First-principles data

monoclinic Li$_{4}$MnVO$_{6}$ (space group C2/c) was studied in r²SCAN, where its net magnetic moment equals 0.33 μB/atom.
tetragonal AlBN$_{2}$ (space group P$\bar{4}$m2) was studied in MACE-MPA-0 (machine-learned potential), where its volume equals 8.1 Å³/atom.
Within PBE, tetragonal VFe$_{5}$Co$_{4}$ (space group P4/mmm) (remark: doubtful) is found to have a density of states within about 0.2 eV of the Fermi level of 1.138 states/eV per atom, a spin polarisation near the Fermi level of -34.85 % and a largest spin moment on one atom of 2.696 μB.
A sheet of PbCdBr$_{4}$ (+0.5% in-plane biaxial strain) was studied in PBEsol, where its calculated smallest direct gap equals 3.408 eV.
Within MACE-MPA-0 (machine-learned potential), hexagonal TaMn$_{2}$B$_{6}$ (space group P6/mmm) is found to have a bulk modulus of 240 GPa.
2H-CuAlO$_{2}$ (space group P6$_{3}$/mmc) (biaxial ε$_{∥}$ = +1.2%, (0001) plane) was studied in PBEsol+D3, where its volume equals 10.0 Å³/atom. In experiments on unstrained CuAlO2 (P63/mmc), the volume is 9.99 Å³/atom (diffraction).
trigonal LaAlO$_{3}$ (space group P3m1) was studied in HSE06, where its calculated smallest direct gap equals 4.234 eV. Measurements on LaAlO3 (R-3c) find a band gap of 5.6 eV (single crystal, optical measurement).
Within PBE, Zr6CoAlSb (space group P-62m) (remark: doubtful: it includes the strain energy of another functional's geometry) is found to have a formation energy of -0.44 eV/atom.